DFT results

| Crystal | Space group | Case | Theory | Average volume per atom [Å³/atom] | lab value |
|---|---|---|---|---|---|
| NbP | I41md | +2.25% biaxial strain in the (001) plane | DFT-PBE | 16.4 | - |
| AlAsRh4Zr2 | R-3m, rhombohedral | - | rVV10 | 16.5 | - |
| GeSb2Te4 | R-3m | -0.75% uniaxial strain along [1-100] | DFT (LDA) | 28.7 | - |
| SnS2 | P63/mmc | - | DFT (LDA) | 20.6 | - |
| cubic BaO3Zr | - | Amm2 symmetry before relaxation | DFT-PBE | 15.3 | volume 14.73 Å³/atom (diffraction) |
| TiS | P-6m2 | - | LAK | 15.3 | TiS (R-3m): volume 14.86 Å³/atom (diffraction) |
| hexagonal close-packed Ta | - | - | DFT-PBEsol | 18.1 | Ta (P-421m): volume 18.44 Å³/atom (295 K, diffraction) |
| AsBC2 | Pmm2, orthorhombic | - | DFT-PBEsol | 9.2 | - |
| AgLiS6Ta2 | Cmmm, orthorhombic | pressure: 4.5 GPa | DFT (r2SCAN) | 19.1 | - |
| ordered ZnS0.5Se0.5 | R3m, rhombohedral | - | SevenNet-0 (machine-learned potential) | 21.9 | - |
| rutile NbO2 | P42/mnm | at 8 GPa | SevenNet-l3i5 (machine-learned potential) | 11.8 | NbO2 (I41/a) at ambient pressure: volume 11.59 Å³/atom (diffraction) |
| N5Nb2Ru2Zr | Imm2, orthorhombic | pressure: 15 GPa | DFT-PBE | 10.1 | - |
| Pb5STe4 | I4/mmm | at 2 GPa | CHGNet 0.3.0 (machine-learned potential) | 32.4 | - |
| ordered Hg0.8Zn0.2Se | R3m, rhombohedral | - | Stillinger-Weber (force field) | 26.9 | - |
| fcc Pt | - | pressure: 6 GPa | PET-OMat-S (machine-learned potential) | 15.3 | Pt (Fm-3m) at ambient pressure: volume 15.09 Å³/atom (diffraction) |
| ordered Ta0.2Nb0.8P | P-6m2, hexagonal | biaxially strained by +2% in the (0001) plane | DFT-PBE | 16.4 | - |